Calculations on Ga2AlBP4 [Amm2, #38] (uniaxial strain ∥ [010]: -4.5%) with DFT (r2SCAN) (remark: without LO-TO splitting) yield a maximum zone-center phonon frequency (no LO-TO splitting) of 655 cm⁻¹.

With DFT (PBEsol), we obtain for BaTa2As2O11 [R-3m, #166] (+1.2% isotropic strain within the (11-20) plane) (remark: without LO-TO splitting) a maximum zone-center phonon frequency (no LO-TO splitting) of 1035 cm⁻¹.

With DFT (r2SCAN), we obtain for Sn5Si3 [Pm, #6] (remark: without LO-TO splitting) a maximum zone-center phonon frequency (no LO-TO splitting) of 346 cm⁻¹.

With DFT (r2SCAN), we obtain for Ta3Nb5Au2 [Amm2, #38] (at 2 GPa) (remark: without LO-TO splitting) a maximum zone-center phonon frequency (no LO-TO splitting) of 225 cm⁻¹.

Calculations on RbSrH2F [P4/mmm, #123] (constrained to the RbCaH2F lattice) with DFT (LDA) (remark: without LO-TO splitting) yield a maximum zone-center phonon frequency (no LO-TO splitting) of 1527 cm⁻¹.

With hybrid DFT (HSE06), we obtain for Cd4S3Te [Cm] (-1.5% uniaxial strain along [100]) (remark: without LO-TO splitting) a maximum zone-center phonon frequency (no LO-TO splitting) of 280 cm⁻¹.

With DFT (r2SCAN), we obtain for CaPbHf2O6 [Imm2, #44] (+1% isotropic strain within the (100) plane) (remark: without LO-TO splitting) a maximum zone-center phonon frequency (no LO-TO splitting) of 792 cm⁻¹.

Calculations on AgCd2InS4 [I-42m] with hybrid DFT (HSE06) (remark: without LO-TO splitting) yield a maximum zone-center phonon frequency (no LO-TO splitting) of 318 cm⁻¹.

Calculations on Hf2VC [P63/mmc, #194] with PET-OMat-S (machine-learned potential) (remark: without LO-TO splitting) yield a maximum zone-center phonon frequency (no LO-TO splitting) of 594 cm⁻¹.

Calculations on CaAl2As2 [R-3m, #166] with DFT (PBEsol) (remark: without LO-TO splitting) yield a maximum zone-center phonon frequency (no LO-TO splitting) of 419 cm⁻¹.

Calculations on 2H delafossite CuAlO2 with r²SCAN+D3(BJ)-ATM (remark: without LO-TO splitting) yield a maximum zone-center phonon frequency (no LO-TO splitting) of 869 cm⁻¹. Measurements on CuAlO2 (delafossite, R-3m) find a highest zone-centre phonon of 767 cm⁻¹ (powder, Raman spectroscopy).

Calculations on W2Si [I4/mcm, #140] with DFT (r2SCAN) (remark: without LO-TO splitting) yield a maximum zone-center phonon frequency (no LO-TO splitting) of 498 cm⁻¹.

Calculations on beta-Mg2P2O7 [C2/m] with PET-OMat-S (machine-learned potential) (remark: without LO-TO splitting) yield a maximum zone-center phonon frequency (no LO-TO splitting) of 1093 cm⁻¹.

With hybrid DFT (HSE06), we obtain for VNi6Sn [P4/mmm] (remark: without LO-TO splitting) a maximum zone-center phonon frequency (no LO-TO splitting) of 292 cm⁻¹.

With DFT (r2SCAN), we obtain for TiRh2Al3 [P4/mmm] (+1.5% biaxial strain in the (001) plane) (remark: without LO-TO splitting) a maximum zone-center phonon frequency (no LO-TO splitting) of 401 cm⁻¹.

Calculations on V4NiZn [P4/mmm, #123] with DFT (PBEsol) (remark: without LO-TO splitting) yield a maximum zone-center phonon frequency (no LO-TO splitting) of 314 cm⁻¹.

With vdW-DF2, we obtain for MgAcSiBr [R-3m, #166] (constrained to the MgAcGeBr lattice) (remark: without LO-TO splitting) a maximum zone-center phonon frequency (no LO-TO splitting) of 299 cm⁻¹.

Calculations on Ru2NiAl3 [P4/mmm, #123] with hybrid DFT (HSE06) (remark: without LO-TO splitting) yield a maximum zone-center phonon frequency (no LO-TO splitting) of 379 cm⁻¹.

Calculations on HgCN2 [P21/c] with rVV10 (remark: without LO-TO splitting) yield a maximum zone-center phonon frequency (no LO-TO splitting) of 2026 cm⁻¹.

With DFT (PBEsol), we obtain for Nb6C2ON3 [Cm] (+2.4% biaxial strain in the (001) plane) (remark: without LO-TO splitting) a maximum zone-center phonon frequency (no LO-TO splitting) of 693 cm⁻¹.

With DFT (r2SCAN), we obtain for Ag2ZnSiS2Se2 [Fmm2, #42] (constrained to the Ag2ZnGeS2Se2 lattice) (remark: without LO-TO splitting) a maximum zone-center phonon frequency (no LO-TO splitting) of 454 cm⁻¹.

Calculations on rhombohedral BiFeO3 [R3c, #161] with DFT (r2SCAN) (remark: without LO-TO splitting) yield a maximum zone-center phonon frequency (no LO-TO splitting) of 630 cm⁻¹. When BiFeO3 (R3c) is measured, the highest zone-centre phonon is 598.84 cm⁻¹ (R3c, E mode, highest Raman-active mode).

Calculations on SrPdO3 [P63mc, #186] with PET-MAD-S 1.6 (machine-learned potential) (remark: without LO-TO splitting) yield a maximum zone-center phonon frequency (no LO-TO splitting) of 639 cm⁻¹.

With PET-OMAD-S (machine-learned potential), we obtain for Sc2RuNi [P4/mmm, #123] (remark: without LO-TO splitting) a maximum zone-center phonon frequency (no LO-TO splitting) of 317 cm⁻¹.

Calculations on Zr2VN3 [Immm, #71] with DFT (PBEsol) (remark: without LO-TO splitting) yield a maximum zone-center phonon frequency (no LO-TO splitting) of 570 cm⁻¹.

Calculations on TlSnF3 [R-3, #148] with r²SCAN+rVV10 (remark: without LO-TO splitting) yield a maximum zone-center phonon frequency (no LO-TO splitting) of 426 cm⁻¹.

Calculations on Au2Bi2O2SSe [P4mm, #99] with SevenNet-0+D3(BJ) (machine-learned potential) (remark: without LO-TO splitting) yield a maximum zone-center phonon frequency (no LO-TO splitting) of 435 cm⁻¹.

Calculations on Cd2Zn2S3Te [R3m, #160] with DFT (r2SCAN) (remark: without LO-TO splitting) yield a maximum zone-center phonon frequency (no LO-TO splitting) of 331 cm⁻¹.

With DFT (LDA), we obtain for I [P2/c, #13] (+2% isotropic strain within the (001) plane) (remark: without LO-TO splitting) a maximum zone-center phonon frequency (no LO-TO splitting) of 153 cm⁻¹. Measurements on unstrained I (Cmce) find a highest zone-centre phonon of 189.3 cm⁻¹ (Raman spectroscopy).

Calculations on Pt3Cu2 [P-3m1, #164] with hybrid DFT (HSE06) (remark: without LO-TO splitting) yield a maximum zone-center phonon frequency (no LO-TO splitting) of 228 cm⁻¹.

With DFT (PBEsol), we obtain for MoCuAl2 [P4/mmm, #123] (remark: without LO-TO splitting) a maximum zone-center phonon frequency (no LO-TO splitting) of 377 cm⁻¹.

With DFT (r2SCAN), we obtain for InAl2P3 [Imm2, #44] (at 1 GPa) (remark: without LO-TO splitting) a maximum zone-center phonon frequency (no LO-TO splitting) of 451 cm⁻¹.